Computed values

tin dioxide (space group P3₂21, trigonal), (0001) slab, 8.3 Å thick / HSE06 hybrid DFT / ionization potential (IP): 8.56 eV [experiment: SnO2 (rutile, P42/mnm): ionisation energy = 8.5 eV]
HfO₄Sn (space group Cmmm, orthorhombic), (100) slab, 10.2 Å thick / DFT (PBEsol) / ionization potential (IP): 7.30 eV
ordered W₀.₅Mo₀.₅Se₂ (space group Pmma, orthorhombic), two-dimensional structure, 1L nanosheet / HSE06@PBE / ionization potential (IP): 5.33 eV
Cs2Te (space group Pnma), (001) surface, 22.8 Å film / DFT (PBEsol) / ionization potential (IP): 3.13 eV [experiment: Cs2Te (Pnma): ionisation energy = 3.5 eV (photoemission threshold, Eg + Ea)]
PbSn2O3 (space group P21/m), sheet, 2 layers / DFT-LDA / ionization potential (IP): 4.70 eV
4H-zinc sulfide, (112̄0) slab, 7.6 Å thick / DFT (PBE) / ionization potential (IP): 6.23 eV [experiment: ZnS (phase not stated): ionisation energy = 7.5 eV (photothreshold)]
AlGa2Se2S, sheet / DFT (PBE) / ionization potential (IP): 5.96 eV
scandium nitride, slab cut parallel to the (001) plane, thickness ≈ 14 Å, In substituted for the outermost Sc / r2SCAN meta-GGA / ionization potential (IP): 4.05 eV
Sn3SSe5 (space group R3), sheet, 1 layer / PBE+D3(BJ) (remark: doubtful) / ionization potential (IP): 6.09 eV
germanium-I, (001) slab, 13.0 Å layer with hydrogen surface passivation / r2SCAN meta-GGA / ionization potential (IP): 4.80 eV
ordered CdS₀.₅Se₀.₅ (space group R3m, rhombohedral), (112̄0) slab, 8.6 Å thick / DFT (PBEsol) / ionization potential (IP): 5.82 eV
AsO₆PbSb (space group P312, trigonal), (112̄0) slab, 7.8 Å thick / DFT (PBEsol) / ionization potential (IP): 7.19 eV
lithium gallium telluride, slab cut parallel to the (112̄0) plane, around 11 Å in thickness, indices relative to the ordered structure's axes, outermost Te exchanged for S / HSEsol / ionization potential (IP): 5.74 eV
GeSi3 (space group Pmn21), (100) surface, 7.8 Å film, hydrogen-capped / SCAN / ionization potential (IP): 5.03 eV
GeSe₆Sn₂ (space group C2/m, monoclinic), two-dimensional structure, 1L nanosheet / SCAN / ionization potential (IP): 6.11 eV
thallium bismuth selenide (space group R3̄m, rhombohedral), (112̄0) slab, 10.8 Å thick / HSE03 / ionization potential (IP): 4.63 eV
GaAlAs2 (space group P3m1), (11-20) surface, 10.0 Å film / WC / ionization potential (IP): 5.20 eV
pyrite-type zinc diselenide, (110) slab, 6.6 Å thick / HSE06@PBE / ionization potential (IP): 5.57 eV
germanium selenide, two-dimensional structure / DFT (PBE) / ionization potential (IP): 4.53 eV
CaF2 (space group Pnma), (010) surface, 5.3 Å film / DFT (PBEsol) / ionization potential (IP): 8.48 eV [experiment: CaF2 (Fm-3m): ionisation energy = 11.96 eV (printed as work function, Fermi energy plus half the gap)]
ordered Zr₀.₂₅Hf₀.₇₅O₂ (space group Cmmm, orthorhombic), (010) slab, 6.9 Å thick / DFT (PBE) / ionization potential (IP): 7.46 eV
ordered Hf₀.₅Zr₀.₅O₂ (space group I4₁/a, tetragonal), (110) slab, 5.4 Å thick / DFT-LDA / ionization potential (IP): 5.74 eV
CdSSeZn (space group R3m, rhombohedral), (112̄0) slab, 6.1 Å thick / HSE06@PBE / ionization potential (IP): 6.47 eV
2H-WSSe (space group P63mc), sheet, 3 layers / PBE+D3(BJ) (remark: doubtful) / ionization potential (IP): 3.67 eV